At the PET-MAD-S 1.6+D3(BJ) (machine-learned potential) level, laitakarite (Bi4Se3) (+1.2% strain applied along the [11-20] axis) shows a strain energy E_s of 0.492 meV per atom and a σ (uniaxial, tension positive) of 0.406 GPa.
At the AM05 level, tetragonal Ca2Au4GaGe3 [P-4m2] (P = 2 GPa) shows a volume of 19.7 Å3/atom.
According to DFT (LDA), hexagonal MoRuCo [P63/mmc] (+2.25% strain applied along the [1-100] axis) has a N(E) within ~0.2 eV of E_F of 0.701 states/eV per atom.
At the HSE06+D3 level, monoclinic SiSSe [P21/c] (-1% strain applied along the [001] axis) shows a computed electronic band gap of 3.86 eV.
According to DFT-r2SCAN, Mn5B2Si [I4/mcm] has a computed electronic band gap of 0.00 eV. As measured, Mn5B2Si (I4/mcm) has a band gap of 0 eV (metallic, no gap).
At the MS-PBEl level, monoclinic Hf2Sn3S10 [C2/m] (in the unit cell of Hf2Sn3Se10) shows a computed electronic band gap of 0.73 eV.
According to DFT-PBEsol, cubic Rh7Ag [Fm-3m] has a volume of 13.9 Å3/atom.
At the PBEsol+DMFT level, monoclinic VSnSe3Te [C2/m] (in the unit cell of VPtSe3Te) shows a largest lasting magnetic moment of any d shell in the paramagnetic regime of 1.042 μB, a largest instantaneous d-electron local moment of 2.100 μB and an effective mass enhancement of 1.805.